## KAuSeO6 (P312, No. 149), at 4 GPa
HSE06@PBE results
calculated VBM–CBM gap: 3.06 eV

## Ag7CuNi4Sn4 (Pm, No. 6), -2% biaxial strain in the (010) plane
LDA results
DOS near EF (about ±0.4 eV): 0.445 states/eV per atom

## zirconium(I) bromide (ZrBr) (R-3m, No. 166), +1.6% biaxial strain in the (0001) plane
PBE+D3(BJ) results
remark: doubtful
DOS near EF (about ±0.2 eV): 0.178 states/eV per atom

## Ga3AlO6 (R-3, No. 148)
PBE results
calculated VBM–CBM gap: 3.00 eV
expt.: Al0.5Ga1.5O3 (alloy, monoclinic beta, C2/m): band gap = 5.15 eV (film, XPS energy loss onset)

## Ga6AlAs7 (R3m, No. 160), +3% uniaxial strain along [1-100]
PBEsol results
harmonic mean of the directional hole effective masses: 0.062 m₀
elastic strain energy: 6.762 meV per atom
longitudinal stress in uniaxial tension (+) or compression (−): 3.254 GPa

## Sc2GeSiO7 (Cm, No. 8), +4.5% shear strain between [010] and [001]
PBE results
mean nearest-neighbour distance: 1.765 angstrom
minimum first-shell coordination distance d_min of Sc: 2.056 angstrom
longest Sc bond length in the first coordination shell: 2.254 angstrom

## Pb2CGe (P-4m2, No. 115)
SevenNet-l3i5 (machine-learned potential) results
Voigt–Reuss–Hill shear modulus: 13.67 GPa
Young's modulus (Voigt–Reuss–Hill average): 37.36 GPa
single-crystal elastic constant C11: 63.97 GPa
single-crystal elastic constant C12: 36.02 GPa
single-crystal elastic constant C13: 38.15 GPa
single-crystal elastic constant C33: 66.05 GPa

## CoAgZn2 (P4/mmm, No. 123), +1% biaxial strain in the (001) plane, other dimensions held
PBE results
mean nearest-neighbour distance: 2.587 angstrom
minimum first-shell coordination distance d_min of Zn: 2.505 angstrom
longest Zn bond length in the first coordination shell: 2.893 angstrom

## wurtzite GaAs (P63mc)
LDA results
bulk modulus B: 73 GPa
expt.: GaAs (F-43m): bulk modulus = 74.66 GPa (298 K, isothermal)

## HfTaW2Mo2 (Imm2, No. 44)
LAK results
calculated VBM–CBM gap: 0.00 eV

## MgSnZnO3 (P3m1, No. 156)
PBEsol results
harmonic mean of the directional hole effective masses: 2.921 m₀

## Co5PdNi (Cm, No. 8), +2% biaxial strain in the (001) plane, other dimensions held
MACE-MPA-0 (machine-learned potential) results
elastic strain energy: 12.16 meV per atom
average in-plane normal stress (+ tensile, − compressive): 7.885 GPa

## LaBiAl2O6 (R32, No. 155), +1.5% biaxial strain in the (0001) plane
PBE results
elastic strain energy: 5.894 meV per atom
average in-plane normal stress (+ tensile, − compressive): 5.873 GPa

## ZrPtS4 (P2/m, No. 10)
PET-MAD-S 1.6+D3(BJ) (machine-learned potential) results
bulk modulus B: 38 GPa

## PtCo3Ge2Si2 (Pm)
r2SCAN results
DOS near EF (about ±0.2 eV): 0.358 states/eV per atom

## copper aluminium ditelluride (CuAlTe2) (P3m1, No. 156)
PBEsol results
a-axis length: 4.234 angstrom
unit cell dimension c: 6.960 angstrom
density ρ: 5.314 g/cm³
mean nearest-neighbour distance: 2.550 angstrom
minimum first-shell coordination distance d_min of Al: 2.550 angstrom
longest Al bond length in the first coordination shell: 2.721 angstrom
expt.: CuAlTe2 (chalcopyrite, I-42d): density = 5.5 g/cm³

## hcp copper (P63/mmc, No. 194), +2.4% biaxial strain in the (11-20) plane, other dimensions held
PBE results
DOS near EF (about ±0.2 eV): 0.336 states/eV per atom
mean magnitude of the group velocity on the Fermi surface: 9.494 10⁵ m/s
average in-plane normal stress (+ tensile, − compressive): 6.395 GPa

## Zn2TeSe (P-4m2, No. 115)
GW (G0W0@PBE) results
calculated minimum direct energy gap: 1.615 eV
expt.: ZnSe0.5Te0.5 (alloy, F-43m): band gap = 2.12 eV

## Hf2SnGeO8 (P2, No. 3)
PET-OMat-S (machine-learned potential) results
volume: 13.3 Å³/atom

## Ni2CuSn (P-6m2, No. 187)
r2SCAN results
remark: doubtful
mean magnitude of the group velocity on the Fermi surface: 4.653 10⁵ m/s

## Fe4WTeO12 (Cmmm)
PBEsol results
calculated VBM–CBM gap: 0.00 eV

## lithium monoboride (LiB) (P63/mmc, No. 194)
r2SCAN results
DOS near EF (about ±0.2 eV): 0.142 states/eV per atom

## Mn (Fm-3m)
PBE results
remark: doubtful
volume: 10.8 Å³/atom
expt.: Mn (I-43m): volume = 12.21 Å³/atom (298 K, diffraction)

## Al3GaO6 (R3, No. 146), at 8 GPa
HSEsol results
calculated minimum direct energy gap: 7.088 eV
expt.: Al3GaO6 (alloy, R-3c): band gap = 7.88 eV (film, XPS energy-loss onset)

## HgTe (P3221), +1% biaxial strain in the (0001) plane, other dimensions held
GW (G0W0@PBE) results
calculated minimum direct energy gap: 1.375 eV
expt.: unstrained HgTe (zincblende, F-43m): band gap = 0.0 eV (298 K, zero-gap, direct)

## TiBrCl (Imma, No. 74)
LDA+U results
largest on-site spin moment: 1.649 μB

## Al4N3P (Amm2)
PET-OMat-S (machine-learned potential) results
enthalpy of formation: -0.95 eV per atom

## Pb2SrCl6 (I4/mmm, No. 139)
PBE results
enthalpy of formation: -1.46 eV per atom

## ScZnAlO4 (R3m, No. 160), -3.6% biaxial strain in the (0001) plane
r2SCAN results
elastic strain energy: 31.56 meV per atom
average in-plane normal stress (+ tensile, − compressive): -13.88 GPa

## YSi2TaO8 (I-4m2, No. 119)
PBEsol results
CBM effective mass: 1.87 m₀

## CuFeTa2O7 (C2, No. 5)
PBEsol results
remark: doubtful
a-axis length: 6.513 angstrom

## Ti2AlO4 (Fd-3m, No. 227), at 9 GPa
PBEsol results
volume: 9.7 Å³/atom